We ran PBEsol on tetragonal stannous fluoride ((001) plane strained biaxially by +2%) and found that its theoretical smallest direct gap is 3.718 eV.

We ran PBE+U on Cu2AlGaS4 (copper aluminum gallium sulfide) [#164] and found that its theoretical smallest direct gap is 1.356 eV.

We ran SCAN on LaCuOSe [P4/nmm] (-1% biaxial strain in the (110) plane) and found that its theoretical smallest direct gap is 1.865 eV. When unstrained LaCuOSe (P4/nmm) is measured, the band gap is 2.82 eV.

When cubic SrTiO3 [Pm-3m] (-1% uniaxial strain along [001]) is calculated with PBE, the theoretical smallest direct gap is 2.195 eV. Experimentally, unstrained SrTiO3 (cubic perovskite, Pm-3m) has a smallest direct gap of 3.75 eV.

We ran PBE+D3 on Na3Ag2Cl5 [C2/m] (+1.5% uniaxial strain along [001]) and found that its theoretical smallest direct gap is 2.696 eV.

We ran HSE06@PBE on CaFCl [#194] (uniaxial [1-100] strain of +0.75%) and found that its theoretical smallest direct gap is 7.165 eV.

When a two-dimensional structure of SnSb2Te4 is calculated with HSE06@PBE, the theoretical smallest direct gap is 0.956 eV.

When yttrium tantalate (YTaO4) [#115] (same cell size and shape as InTaO4) is calculated with HSE06@PBE, the theoretical smallest direct gap is 4.841 eV. In the lab, unstrained YTaO4 (C2/c) shows a band gap of 5.0 eV (transmittance).

When InGa2Al2N5 [Cm] (+2.4% uniaxial strain along [001], other dimensions held) is calculated with PBEsol, the theoretical smallest direct gap is 1.429 eV.

When LaCuS2 (lanthanum copper sulfide) [#14] (uniaxial [010] strain of -2%) is calculated with PBE, the theoretical smallest direct gap is 1.388 eV.

We ran B3LYP on TlSbO3 [#148] and found that its theoretical smallest direct gap is 3.827 eV.

When LaSi2TaO8 [I-4m2] is calculated with B3LYP, the theoretical smallest direct gap is 4.921 eV.

When Al4PAs2Sb [#6] is calculated with PBE, the theoretical smallest direct gap is 0.689 eV.

We ran GW (G₀W₀@PBE) on 4H-silicon carbide (pressure: 9 GPa) and found that its theoretical smallest direct gap is 4.327 eV. In experiments on SiC (3C, F-43m) at ambient pressure, the smallest direct gap is 5.8 eV (X5v-X1c critical point transition, assigned with band calculation, reflectivity).

When ordered AlSe0.5S0.5 [#31] (uniaxial [001] strain of -0.5%) is calculated with GW (G₀W₀@PBE), the theoretical smallest direct gap is 2.657 eV.

When Cd2Zn2S3Se [Pm] is calculated with HSE06@PBE, the theoretical smallest direct gap is 1.757 eV.

We ran PBEsol on ordered Mg0.4Zn0.6O [#160] ((10-10) plane strained biaxially by -1%) and found that its theoretical smallest direct gap is 1.269 eV. In the lab, Mg0.4Zn0.6O (alloy, wurtzite, P63mc) shows an optical gap of 4.35 eV (film, 298 K, approximate, excitonic absorption edge, barrier layers, optical transmittance).

We ran HSE06@PBE on zinc-blende InP [F-43m] (-2.25% uniaxial strain along [110], other dimensions held) and found that its theoretical smallest direct gap is 1.359 eV. Measurements on unstrained InP (cubic (-43m), F-43m) find a band gap of 1.35 eV.

We ran PBE0@PBE on cubic gallium phosphide and found that its theoretical smallest direct gap is 3.438 eV. Experiment gives it a smallest direct gap of 2.78 eV (zincblende, 300 K, at zone centre).

We ran HSE06 on LaKGeO4 [#129] and found that its theoretical smallest direct gap is 3.475 eV.

When matlockite-type BaFI [P4/nmm] (-2.25% uniaxial strain along [110]) is calculated with r2SCAN (remark: doubtful: it relaxed to a cell whose proportions differ from the given one's by over 8%), the theoretical smallest direct gap is 4.492 eV.

We ran LDA on HfSi3O8 [#156] and found that its theoretical smallest direct gap is 4.433 eV.

When vanadium oxytrifluoride (VOF3) [#14] is calculated with HSEsol, the theoretical smallest direct gap is 5.216 eV.

When ordered Ga0.75Al0.25As [#8] ((001) plane strained biaxially by -1%) is calculated with HSE06@PBE, the theoretical smallest direct gap is 1.532 eV. As measured, Ga0.75Al0.25As (alloy, F-43m) has a band gap of 1.81 eV (film, 300 K, direct, reflectivity).